With PBE0@PBE, we obtain for 14H-SiC ((10-10) plane strained biaxially by +0.75%) a calculated band gap of 3.28 eV. As measured, unstrained SiC (α, P63mc) has a band gap of 3.1 eV (300 K).
With HSE06@PBE, we obtain for BAlP₂ in P-4m2, #115 a calculated band gap of 1.33 eV.
With HSE06@PBE, we obtain for SnCdO₂ in P4mm, #99 a calculated band gap of 1.12 eV.
With PBE+D3(BJ), we obtain for SnZnO₂ in Pm, #6 a calculated band gap of 1.06 eV.
With r²SCAN, we obtain for TiZrSe₄ in P2/m, #10 (biaxially strained by +1% in the (100) plane, cell otherwise fixed) a calculated band gap of 0.00 eV.
Calculations on Sc3InAl2N6 in C2 with PBEsol yield a calculated band gap of 1.24 eV.
Calculations on TaPO5 in C2/c with PBE yield a calculated band gap of 3.74 eV.
Calculations on MoSeTe in P-6m2 with HSE06@PBE yield a calculated band gap of 1.07 eV.
With GFN1-xTB (tight binding), we obtain for tetragonal AgI in P4/nmm (remark: doubtful: it relaxed to a cell whose proportions differ from the given one's by over 8%) a calculated band gap of 2.78 eV. Measurements on AgI (phase not stated) find a band gap of 2.7 eV (298 K).
With PBE, we obtain for Sn₂Ge₃ in R-3m, #166 ((0001) plane strained biaxially by -1.6%) a calculated band gap of 0.00 eV.
With PBE+D3(BJ), we obtain for Pt₃TiSSe₇ in Pm, #6 (under uniaxial strain of +2.4% in the [010] direction, other dimensions fixed) (remark: doubtful: it relaxed to a cell whose proportions differ from the given one's by over 8%) a calculated band gap of 0.00 eV.
Calculations on a sheet of SnSTe (at the lattice parameters of MoSTe) with rev-vdW-DF2 yield a calculated band gap of 0.00 eV.
With PBE, we obtain for vacancy-ordered double perovskite SnCs₂I₆ ([111] axis strained uniaxially by -2.25%) a calculated band gap of 0.22 eV.
With PBE, we obtain for Ga₂PAs in Pm, #6 (biaxially strained by +2.4% in the (010) plane, cell otherwise fixed) a calculated band gap of 0.23 eV. In the lab, unstrained GaP0.5As0.5 (alloy, F-43m) shows a band gap of 2.05 eV.
With HSE06@PBE, we obtain for BiRbCs₂F₆ in Fm-3m, #225 (at the lattice parameters of Cs₂RbYF₆) a calculated band gap of 6.14 eV.
Calculations on beta-Si₃N₄ (biaxially strained by +3.6% in the (0001) plane, cell otherwise fixed) with r²SCAN yield a calculated band gap of 4.66 eV. Measurements on unstrained Si3N4 (amorphous) find a band gap of 5.0 eV (stoichiometric).
With MS2, we obtain for Cd₃Cs₂N₂Se in P6/mmm, #191 a calculated band gap of 0.00 eV.
Calculations on AsMn₂SbO₆ in R3m, #160 ((0001) plane strained biaxially by -3%) with PBE yield a calculated band gap of 0.00 eV.
Calculations on Cd₂SnSe₂Te in P3m1, #156 (under 4.5 GPa) with PW91 yield a calculated band gap of 0.00 eV.
Calculations on Sn₃GeSi₂N₈ in Pm, #6 with PBE0@PBE yield a calculated band gap of 3.20 eV.
With rev-vdW-DF2, we obtain for Mo₃WTe₈ in Pmm2, #25 a calculated band gap of 0.73 eV.
Calculations on CsNaGeCl₆ in F-43m, #216 ((110) plane strained biaxially by +1.6%) with HSE06@PBE yield a calculated band gap of 2.79 eV.
With PBE0@PBE, we obtain for AlGa₃N₄ in P3m1, #156 ([0001] axis strained uniaxially by -1.6%) a calculated band gap of 4.42 eV. In the lab, AlGa3N4 (alloy, P63mc) shows a band gap of 3.95 eV (film, 106 nm, 300 K, spectroscopic ellipsometry).
Calculations on Mo2Ru5Co in Amm2 (+1% biaxial strain in the (010) plane) with PBE yield a calculated band gap of 0.00 eV.
Calculations on wurtzite ZnO in P63mc (on the lattice of MgO) with HSE06@PBE yield a calculated band gap of 2.62 eV. In the lab, unstrained ZnO (P63mc) shows a band gap of 3.44 eV (0 K, direct).
Calculations on SiO₂ in C2, #5 (under 10 GPa) with WC yield a calculated band gap of 6.14 eV. As measured, SiO2 (quartz, P3121) at ambient pressure has a band gap of 9.0 eV (approximate).
With HSE06@PBE, we obtain for a sheet of BiSbSeTe₂ (εyy = +3.2%, other strain components zero, y in-plane and ⊥ shortest lattice vector) a calculated band gap of 0.91 eV.
Calculations on ZrGeO₄ in P4/nbm, #125 with GW (G₀W₀@PBE) yield a calculated band gap of 5.22 eV.
With PBEsol, we obtain for TaTiSi in Pnma, #62 a calculated band gap of 0.00 eV.
With LDA, we obtain for Li2AuSb in F-43m (on the lattice of Li2AgSb) a calculated band gap of 0.00 eV.
With PW91, we obtain for HoLiSe₂ in R-3m, #166 a calculated band gap of 0.00 eV.
Calculations on ilmenite-type TaLiO₃ in R-3, #148 with PBEsol yield a calculated band gap of 4.40 eV. As measured, TaLiO3 (R3c) has a band gap of 4.7 eV.